First-principles data

## K4Ba4As3P in P-43m
r²SCAN results
mean atomic volume: 39.0 Å3/atom

## rhombohedral KN3 (potassium azide) in R-3m, rhombohedral
HSE results
mean atomic volume: 20.9 Å3/atom
experiment: KN3 (I4/mcm): volume = 16.62 Å³/atom (diffraction)